Calculations on GeSi7 [Pm] (+2.4% uniaxial strain along [001], other dimensions held) with r2SCAN yield an average nearest-neighbour interatomic distance of 2.375 angstrom, a shortest Ge–neighbor distance in the first coordination shell of 2.399 angstrom and a distance from germanium to the furthest atom in its first coordination sphere of 2.426 angstrom.
Calculations on HfSi2C3 [P3m1] (on the lattice of GeSi2C3) with PBEsol (remark: doubtful) yield a DOS within ~0.2 eV of E$_F$ of 0.133 states/eV per atom.
With MACE-MPA-0 (machine-learned potential), we obtain for Ga$_3$Al$_2$N$_2$As$_3$ [R3m] a B$_0$ of 84 GPa.
Calculations on SrMnF$_5$ [P2$_1$2$_1$2$_1$] with PBE+U yield a max. atomic spin moment m$_s$ of 3.830 μB.
Calculations on Tl$_4$SnS$_4$ [P$\bar{4}$3m] with PBEsol yield a wavenumber of the lowest-lying optical phonon at the Brillouin zone centre (negative if imaginary) of 10.70 1/cm and a birefringence Δn (n$_e$ − n$_o$) of 0.000.
With vdW-DF, we obtain for ReV3S6Se2 [P3m1] a net magnetic moment μ of 0.18 μ_B/atom.
With SCAN, we obtain for WMoTe4 [P-6m2] a calculated minimum direct band gap of 1.006 eV.
With GFN1-xTB (tight binding), we obtain for rhombohedral tungsten(IV) sulfide (+1% biaxial strain in the (10-10) plane) a calculated energy band gap of 1.79 eV. As measured, unstrained WS2 (3R, R3m) has an optical gap of 2.07 eV.
With r2SCAN+D3(BJ), we obtain for LiHgP [F$\bar{4}$3m] (+3% biaxial strain in the (111) plane, other dimensions held) (remark: doubtful: the gap is so narrow that the bands may be crossed or inverted) a calculated minimum direct band gap of 0.069 eV.
Calculations on Fe$_6$CoNi [Amm2] with EAM (force field) yield a B$_0$ of 168 GPa.
With PBE, we obtain for delta-niobium(III) nitride a volume per atom of 10.7 Å³ per atom. Experiment gives it a volume of 10.52 Å³/atom (diffraction).
Calculations on Ge$_4$C [I$\bar{4}$m2] with GFN1-xTB (tight binding) yield a Hill-averaged shear modulus G$_H$ of 43.85 GPa, an E$_{Hill}$ of 113.4 GPa, a C11 of 163.2 GPa, a C12 of 49.99 GPa, a C13 of 64.76 GPa and a C33 of 136.7 GPa.
Calculations on V2STe2 [P3m1] (-3.6% biaxial strain in the (0001) plane) with PBE yield a net magnetic moment μ of 0.00 μ_B/atom.
Calculations on Hf4Ti4Si5 [Cmmm] with PBE yield a DOS within ~0.4 eV of E$_F$ of 0.845 states/eV per atom.
With LAK, we obtain for hexagonal nickel sulphide a DOS within ~0.2 eV of E$_F$ of 0.621 states/eV per atom and an average electron speed at the Fermi level of 3.463 10⁵ m/s.
With HSE06, we obtain for ordered GaSe$_{0.75}$S$_{0.25}$ [P3m1] a calculated minimum direct band gap of 1.679 eV.
With LDA, we obtain for Ge2Bi2Te5 [R3m] (+1% biaxial strain in the (0001) plane) a calculated minimum direct band gap of 0.334 eV.
With PBE, we obtain for WNbO$_4$ [Cmmm] a DOS within ~0.2 eV of E$_F$ of 0.504 states/eV per atom.
With r2SCAN0, we obtain for zinc-blende HfC [F-43m] a calculated energy band gap of 1.84 eV.
With PBE, we obtain for MgCd$_2$ZnO$_4$ [Pm] (remark: doubtful: it includes the strain energy of another functional's geometry) a formation energy of -1.46 eV atom⁻¹.
Calculations on ScIn$_2$AlO$_6$ [R3] (+1% uniaxial strain along [1-100]) with PBEsol yield an average transverse strain of -0.325 %.
Calculations on cubic barium zirconium oxide [Pm$\bar{3}$m] (started as Amm2) with PBEsol yield a volume per atom of 14.7 Å³ per atom. In experiments on it, the volume is 14.73 Å³/atom (diffraction).
Calculations on In3GaSe3S [P3m1] (+1% biaxial strain in the (0001) plane) with PBE+D3(BJ) (remark: doubtful: the gap is so narrow that the bands may be inverted) yield a reciprocal of the direction-averaged inverse hole effective mass of 0.105 m0.
Calculations on CuSbPCl [P3m1] (-2.25% biaxial strain in the (0001) plane, other dimensions held) with PET-MAD-S 1.6+D3(BJ) (machine-learned potential) yield an E$_{strained}$ − E$_{unstrained}$ of 7.416 meV per atom and an average of the two in-plane principal stresses (tension taken as positive) of -2.655 GPa.
Calculations on Li2TaNbS6 [R3] (+2% biaxial strain in the (0001) plane) with PBE yield a wavenumber of the lowest-lying optical phonon at the Brillouin zone centre (negative if imaginary) of 64.34 1/cm.
With SevenNet-l3i5 (machine-learned potential), we obtain for beta-tritin tetranitride a B$_0$ of 105 GPa. Experimentally, Sn3N4 (Fd-3m) has a bulk modulus of 158 GPa (powder, high-pressure X-ray diffraction in argon).
With RPBE, we obtain for ScIn$_2$GaO$_6$ [R3] (-2.4% uniaxial strain along [11-20]) a calculated energy band gap of 2.82 eV.
Calculations on Sc2O3 [P-3m1] with r2SCAN yield a CBM effective mass of 0.93 m0.
Calculations on VPtTe$_4$ [P$\bar{3}$m1] with PET-OMat-S (machine-learned potential) yield a wavenumber of the lowest-lying optical phonon at the Brillouin zone centre (negative if imaginary) of 26.20 1/cm.
With r2SCAN, we obtain for hexagonal titanium diboride (remark: without LO-TO splitting) a top zone-centre optical mode of 895 1/cm.
Calculations on Ag$_3$ClBr$_2$ [P$\bar{3}$m1] with PBE+D4 (remark: without LO-TO splitting) yield a top zone-centre optical mode of 167 1/cm.
With PET-OMat-S (machine-learned potential), we obtain for YGaAlN$_3$ [Cm] (remark: without LO-TO splitting) a top zone-centre optical mode of 699 1/cm.